crystal & symmetry & system & measured & method & remark & result \\
\hline
Al₅Sc₃ & Cmmm, No. 65 & - & - & r2SCAN & - & lowest Γ-point phonon frequency excluding acoustic modes (imaginary reported as negative) 90.69 cm-1 \\
Au₂AgSb & P4/mmm, No. 123 & - & - & HSE06 & - & average volume per atom 19.4 Å³ per atom \\
CaAl₂Sb & P4/mmm, No. 123 & - & - & SevenNet-l3i5 (machine-learned potential) & - & average volume per atom 22.8 Å³ per atom \\
TiNb4 & I4/m & - & - & PBEsol & - & lowest Γ-point phonon frequency excluding acoustic modes (imaginary reported as negative) 126.2 cm-1 \\
HfSnPtSe₆ & P3m1, No. 156 & - & - & rSCAN & doubtful: it includes the strain energy of another functional's geometry & formation energy per atom -0.80 eV atom⁻¹ \\
C₈H₁₈N₂O₄ & C2/m, No. 12 & 1 GPa & C8H18N2O4 (C2/m) at ambient pressure: volume 8.38 Å³/atom (298 K, diffraction) & r2SCAN+D3(BJ) & - & average volume per atom 7.5 Å³ per atom \\
orthorhombic CdSnO₃ & - & - & band gap 3.0 eV (powder) & MS2 & - & computed lowest direct band-gap energy E_dir 1.131 eV \\
NiGeO₃ & R3̄, No. 148 & R3̄ ordered phase, 62% dissimilar pairs & - & r2SCAN & not the ground state & net spin moment 0.40 μ_B/atom \\
C₁₂H₁₆Cl₄N₂O₆Pt & P1̄, No. 2 & - & - & rVV10 & - & computed bandgap 1.28 eV \\
C₁₀H₆N₂O₂ & P1̄, No. 2 & - & - & rVV10 & doubtful: the cell isn't fully relaxed & G_Hill 5.93 GPa; Young's modulus (Voigt–Reuss–Hill average) 15.67 GPa; Poisson's ratio ν_H in the Hill approximation 0.321 \\
Ni4Cu5Sn3 & P3m1 & +1% biaxial strain in the (11-20) plane & - & r2SCAN+rVV10 & - & average volume per atom 13.3 Å³ per atom \\
Li₂Tl₂SiS₆ & Cc, No. 9 & - & - & PBEsol & - & effective mass of electrons 0.31 m0 \\
epsilon-Ag3Sn & Pmmn & +1% biaxial strain in the (100) plane & - & PBEsol & - & DOS within ~0.2 eV of E_F 0.284 states/eV per atom; E_strain 1.385 meV atom⁻¹; mean in-plane stress σ_∥ (positive = tensile) 1.188 GPa \\
Zr₈CuNiGa₂ & P422, No. 89 & - & - & MACE-MPA-0 (machine-learned potential) & - & average volume per atom 19.7 Å³ per atom \\
Ta₆W₅Nb & Immm, No. 71 & - & - & PBEsol & - & Debye characteristic temperature from elastic data 264.6 K \\
CaNiSi₂ & Cmmm, No. 65 & - & - & SCAN & doubtful: it includes the strain energy of another functional's geometry & structural energy difference relative to the Cmcm form 38.55 meV atom⁻¹ \\